First-principles data

When KCsAl2Si2 (P4mm, No. 99) is calculated with MACE-MPA-0 (machine-learned potential), the C44 is 10.89 GPa, the VRH Poisson's ratio is 0.227, the polycrystalline longitudinal elastic wave velocity vl is 3.385 km s⁻¹, the transverse acoustic velocity vT in polycrystalline form is 2.011 km s⁻¹ and the Debye temperature from elastic wave velocities is 217.5 K.
When InBiTe2 (R3m, No. 160) is calculated with WC, the calculated smallest direct gap is 0.546 eV.
When AgHgPS4 (Pc, No. 7) is calculated with DFT-PBEsol, the static εr is 13.
When LaInC (P4/nmm, No. 129) is calculated with DFT-HSE06 (remark: doubtful), the density of states within about 0.2 eV of the Fermi energy is 0.488 states/eV per atom.
We ran DFT-HSE06 on AgAuAlGaSe4 (I-4, No. 82) (remark: doubtful: the cell and its end members may not have kept one structure) and found that its mixing enthalpy with respect to I-4 AgAuGa2Se4 and I-4 AgAuAl2Se4 is 1.169 meV atom⁻¹.
We ran LDA+U on AlVO4 (F-43m, No. 216) (at 1.5 GPa) and found that its average volume per atom is 21 A^3/atom.
When wurtzite ZnS (-1% biaxial strain in the (10-10) plane) is calculated with DFT-PBEsol, the average volume per atom is 19 A^3/atom. In the lab, unstrained ZnS (P63mc) shows a volume of 19.81 Å³/atom (diffraction).
We ran DFT (LDA) on WAu (Cmme, No. 67) and found that its formation energy per atom is 0.2 eV per atom.
We ran DFT (LDA) on MoRu (P21/m, No. 11) (remark: doubtful) and found that its mean Fermi speed is 4.260 10⁵ m/s.
We ran DFT-r2SCAN on CdInSbTe (R3m, No. 160) and found that its formation energy per atom is -0.4 eV per atom.
We ran rSCAN on SrYAu2Cu2 (P-3m1, No. 164) (remark: doubtful: it includes the strain energy of another functional's geometry) and found that its formation energy per atom is -0.5 eV per atom.
We ran DFT-PBEsol on Zn6S5Te (Cm, No. 8) (+2% uniaxial strain along [010]) and found that its lowest zone-centre optic mode frequency (negative when imaginary) is 46.18 cm-1.
When Zr6InSi (Pm-3, No. 200) is calculated with WC, the calculated energy gap is 0.0 eV.
When HfZrN (Cmmm) is calculated with DFT-PBEsol, the lowest zone-centre optic mode frequency (negative when imaginary) is 29.19 cm-1.
We ran HSEsol+SOC on CaYB4 (P6/mmm, No. 191) and found that its density of states within about 0.2 eV of the Fermi energy is 0.173 states/eV per atom.
We ran DFT-PBEsol on NaTlTe2 (P-6m2, No. 187) and found that its average volume per atom is 34 A^3/atom.